First-principles data

Ca(OH)2 (space group P21/c)
functional: diffusion Monte Carlo on cohesion (with LDA's fixed nodes)
DMC atomization energy per atom: 4.41 eV/atom
lab value: Ca(OH)2 (P-3m1): cohesive energy = 2097.9 kJ/mol, or 4.3487 eV per atom (298 K, standard enthalpy of atomisation)

V₃Zn (space group Pm-3n)
functional: DFT-r2SCAN
largest site-resolved magnetic moment: 1.17 Bohr magnetons
J_s: 0.00 T
absolute value of the spin polarization at E_F: 0.00 %
min(E_non-FM) − E_FM: -17 meV per magnetic atom

HgZnO2 (space group R-3m)
functional: DFT-HSE06
computed electronic band gap: 2.2 eV

MnFe₂B₄ (space group Immm), no spin
functional: r²SCAN+rVV10
computed electronic band gap: 0.0 eV

Sc₆Ni₂Pd(1 1 0) slab (space group Immm), no spin
functional: DFT-r2SCAN
E_surf: 1.3 J/m^2

Sc6Se5 (space group C2/m)
functional: DFT-r2SCAN
modulus of rigidity (G): 38 GPa
modulus of elasticity in tension: 98 GPa

KCa₅Mg₅AlSi₁₂O₃₆(0 0 1) slab (space group C2)
functional: DFT-r2SCAN
E_surf: 1.4 J/m^2

dipotassium tetraborate (K₂B₄O₇) (space group P-1)
functional: diffusion Monte Carlo on cohesion (with LDA's fixed nodes)
DMC atomization energy per atom: 6.07 eV/atom

RbCu₂I₃(1 1 0) slab (space group Cmcm)
functional: r²SCAN+rVV10
E_surf: 0.2 J/m^2

scheelite-type CaMoO4 (space group I41/a)
functional: DFT-r2SCAN
volume: 13 Å³ per atom
lab value: volume = 12.98 Å³/atom (diffraction)

Ca₅Al₉ (space group R-3m)
functional: derived from the RPA on formation and cohesion (on r²SCAN's orbitals)
E_form(RPA) of the compound, normalized to one Ca atom: -0.86 eV

PuMo2Si2C (space group P4/mmm)
functional: DFT-r2SCAN
largest site-resolved magnetic moment: 4.67 Bohr magnetons
J_s: 0.00 T
absolute value of the spin polarization at E_F: 0.00 %
min(E_non-FM) − E_FM: -98 meV per magnetic atom